BaCoPtAs2 (space group I-4m2), on the lattice of BaCoNiAs2
functional: DFT-PBEsol
electronic density of states near the Fermi level (within about 0.2 eV): 0.700 states/eV per atom
DOS spin polarization near EF: 13.25 %

silicon dioxide (SiO2) (space group I4/mmm)
functional: DFT (LDA)
remark: doubtful: it includes the strain energy of another functional's geometry
formation energy from the elements: -2.9 eV/atom
lab value: SiO2 (alpha, P3121): formation enthalpy = -910.94 kJ/mol (298 K)

Ga2SeS, freestanding sheet
functional: HSE06@PBE
remark: doubtful
E_vac − E_VBM: 6.7 eV

rhodium germanide (RhGe) (space group Pnma)
functional: DFT (r2SCAN)
remark: doubtful: it includes the strain energy of another functional's geometry
formation energy from the elements: -0.6 eV/atom
lab value: formation enthalpy = -110 kJ/mol (by direct synthesis calorimetry)

Co2NiSi6 (space group I4/mmm), -1% uniaxial strain along [110]
functional: DFT-PBE
average transverse strain: 0.378 %

GeSi5N8 (space group Pm), +2.25% biaxial strain in the (001) plane, other dimensions held
functional: DFT-PBEsol
average nearest-neighbor distance ⟨dNN⟩: 1.762 Å
minimum first-shell coordination distance d_min of N: 1.735 Å
distance from N to its farthest first-shell neighbor: 1.859 Å

AuBe5-type HfNi5
functional: DFT (LDA)
formation energy from the elements: -0.4 eV/atom

SnSiO4 (space group P2)
functional: HSE06@PBE
theoretical energy gap: 4.1 eV

Li2SbNbO6 (space group R-3)
functional: DFT (r2SCAN)
cell volume per atom: 10 Å³ per atom

Mn2CoPdNi4 (space group Pmmm)
functional: DFT-PBEsol
net magnetization: 1.2 μB per atom

hexagonal tungsten(VI) oxide (space group P6/mmm), -3% biaxial strain in the (10-10) plane
functional: DFT-PBEsol
cell volume per atom: 14 Å³ per atom
lab value: unstrained WO3 (P6/mmm): volume = 14.99 Å³/atom (diffraction)

TaNb2VO10 (space group P-4), -3.6% biaxial strain in the (001) plane
functional: hybrid DFT (HSE06)
theoretical Eg (direct): 3.793 eV